With RPBE, we obtain for In1 Li2 Pd1 (F-43m) a density of states at the Fermi level of 0.392 states/eV per atom and a mean Fermi velocity ⟨v_F⟩ of 8.617 10⁵ m/s.
With DFT (PBEsol), we obtain for TaV2C2Si (P3m1) a calculated energy gap of 0.00 eV.
With GLLB-SC, we obtain for Ge1 O4 Ti1 (Pmmm) (+2% uniaxial strain along [100]) a directional harmonic mean hole mass ⟨1/m_h*⟩⁻¹ of 2.151 m0.
With DFT (PBEsol), we obtain for Cd4 Ge1 O8 Si1 (P3m1) an enthalpy of formation of -1.60 eV per atom.
With DFT (r2SCAN), we obtain for Sr2PbSnO6 (I4/m) an enthalpy of formation of -2.21 eV per atom.
Calculations on P2 Sc1 Ta1 (P-3m1) (+3% biaxial strain in the (0001) plane, other dimensions held) with DFT (PBE) yield a DOS within ~0.2 eV of E_F of 0.340 states/eV per atom.
With DFT (r2SCAN), we obtain for SrAl2HfO6 (P4/mmm) (on the lattice of BaAl2HfO6) a conduction-band effective mass of 0.62 m0.
Experimentally, Pt1 S2 (P-3m1) has a volume of 18.26 Å³/atom (diffraction). Calculations on Pt1 S2 (Fd-3m) with DFT (PBE) yield a cell volume per atom of 21.5 Å3/atom.